SevenNet-l3i5 (machine-learned potential) gives Cd2TeS (P4/mmm, tetragonal) a VRH shear modulus G of 25.32 GPa, a Hill Young's modulus EH of 66.81 GPa, an elastic tensor component C11 of 94.31 GPa, an elastic tensor component C12 of 46.57 GPa, an elastic tensor component C13 of 41.68 GPa and an elastic tensor component C33 of 106.3 GPa.

PET-OMat-S (machine-learned potential) predicts that ZrTi3MoN5 (R3m) has a VRH shear modulus G of 125.9 GPa, a Hill Young's modulus EH of 326.7 GPa, an elastic tensor component C11 of 414.9 GPa, an elastic tensor component C12 of 167.2 GPa, an elastic tensor component C13 of 214.7 GPa and an elastic tensor component C33 of 396.8 GPa.

DFT (PBEsol) predicts that zinc-blende ZnSe (F-43m) has a VRH shear modulus G of 28.73 GPa, a Hill Young's modulus EH of 75.25 GPa, an elastic tensor component C11 of 89.65 GPa, an elastic tensor component C12 of 54.07 GPa and an elastic tensor component C44 of 39.60 GPa. Experiment gives it a shear modulus of 29.1 GPa, a Young's modulus of 69 GPa, a C11 of 81 GPa (298 K), a C12 of 50.6 GPa (298 K) and a C44 of 39.84 GPa (zinc blende).

DFT (PBE) gives Al2Fe (I4/mmm, tetragonal) (at the lattice parameters of RuAl2) a VRH shear modulus G of 79.58 GPa, a Hill Young's modulus EH of 187.2 GPa, an elastic tensor component C11 of 162.8 GPa, an elastic tensor component C12 of 46.36 GPa, an elastic tensor component C13 of 71.28 GPa and an elastic tensor component C33 of 166.2 GPa.

PET-OMat-S (machine-learned potential) predicts that Sn4Fe3Ru (R3, rhombohedral) has a VRH shear modulus G of 39.18 GPa, a Hill Young's modulus EH of 101.4 GPa, an elastic tensor component C11 of 144.6 GPa, an elastic tensor component C12 of 80.42 GPa, an elastic tensor component C13 of 33.13 GPa and an elastic tensor component C33 of 156.7 GPa.

MACE-MPA-0 (machine-learned potential) predicts that NbTaGe2 (R-3m, rhombohedral) has a VRH shear modulus G of 55.87 GPa, a Hill Young's modulus EH of 148.5 GPa, an elastic tensor component C11 of 222.2 GPa, an elastic tensor component C12 of 87.76 GPa, an elastic tensor component C13 of 127.5 GPa and an elastic tensor component C33 of 174.8 GPa.

PET-OMat-S+D3(BJ) (machine-learned potential) predicts that ZrSnS2Se2 (P-3m1, trigonal) has a VRH shear modulus G of 24.10 GPa, a Hill Young's modulus EH of 59.32 GPa, an elastic tensor component C11 of 112.8 GPa, an elastic tensor component C12 of 29.60 GPa, an elastic tensor component C13 of 13.90 GPa and an elastic tensor component C33 of 38.88 GPa.

MACE-MPA-0 (machine-learned potential) predicts that Pt2SnTiS8 (C2/m, monoclinic) has a VRH shear modulus G of 20.33 GPa and a Hill Young's modulus EH of 52.58 GPa.

MACE-MPA-0 (machine-learned potential) predicts that Zn3Sb2O8 (C2/c) has a VRH shear modulus G of 19.58 GPa, a Hill Young's modulus EH of 49.43 GPa, a ν_VRH of 0.262, a polycrystalline longitudinal sound velocity of 3.597 km/s, a polycrystalline transverse sound velocity of 2.042 km/s and a Debye temperature from elastic wave velocities of 271.4 K.

PBEsol+D3(BJ) gives vacancy-ordered double perovskite PbCs2Cl6 a VRH shear modulus G of 8.97 GPa, a Hill Young's modulus EH of 22.84 GPa, an elastic tensor component C11 of 24.68 GPa, an elastic tensor component C12 of 12.78 GPa and an elastic tensor component C44 of 11.82 GPa.

DFT (PBEsol) predicts that Si has a VRH shear modulus G of 61.62 GPa, a Hill Young's modulus EH of 151.6 GPa, an elastic tensor component C11 of 156.4 GPa, an elastic tensor component C12 of 62.37 GPa and an elastic tensor component C44 of 73.84 GPa. In the lab, it shows a shear modulus of 65.97 GPa (298 K, quasi-isotropic), a Young's modulus of 162 GPa, a C11 of 165.7 GPa (single crystal, 298 K, adiabatic), a C12 of 63.94 GPa (300 K) and a C44 of 80 GPa (cubic).

MACE-MPA-0 (machine-learned potential) gives Al3InSbAs3 (R3m, rhombohedral) a VRH shear modulus G of 24.76 GPa, a Hill Young's modulus EH of 65.41 GPa, an elastic tensor component C11 of 99.22 GPa, an elastic tensor component C12 of 41.91 GPa, an elastic tensor component C13 of 38.13 GPa and an elastic tensor component C33 of 113.0 GPa.

DFT (PBEsol) gives Sc3BTl (Pm-3m, cubic) (remark: doubtful: differences from other cells or methods may come from unequal k-meshes, smearings or other settings) a VRH shear modulus G of 58.64 GPa, a Hill Young's modulus EH of 142.3 GPa, an elastic tensor component C11 of 174.5 GPa, an elastic tensor component C12 of 36.69 GPa, an elastic tensor component C44 of 52.64 GPa and a ν_VRH of 0.213.

SevenNet-l3i5 (machine-learned potential) gives TaNb2TiO8 (Pm, monoclinic) a VRH shear modulus G of 72.33 GPa, a Hill Young's modulus EH of 192.4 GPa, a ν_VRH of 0.330, a polycrystalline longitudinal sound velocity of 6.726 km/s, a polycrystalline transverse sound velocity of 3.386 km/s and a Debye temperature from elastic wave velocities of 495.1 K.

DFT (PBEsol) predicts that InN (remark: doubtful) has a VRH shear modulus G of 51.72 GPa, a Hill Young's modulus EH of 137.6 GPa, an elastic tensor component C11 of 210.7 GPa, an elastic tensor component C12 of 110.1 GPa, an elastic tensor component C13 of 88.02 GPa and an elastic tensor component C33 of 222.0 GPa. When InN (P63mc) is measured, the C12 is 104 GPa (wurtzite, 300 K). When InN (P63mc) is measured, the C11 is 225 GPa (film, grazing-incidence inelastic x-ray scattering), the C13 is 108 GPa (film, grazing-incidence inelastic x-ray scattering) and the C33 is 265 GPa (film, grazing-incidence inelastic x-ray scattering).

SevenNet-l3i5+D3(BJ) (machine-learned potential) gives Hf7Ba2S16 (R-3, rhombohedral) a VRH shear modulus G of 32.42 GPa, a Hill Young's modulus EH of 85.74 GPa, an elastic tensor component C11 of 130.3 GPa, an elastic tensor component C12 of 62.60 GPa, an elastic tensor component C13 of 58.10 GPa and an elastic tensor component C33 of 109.5 GPa.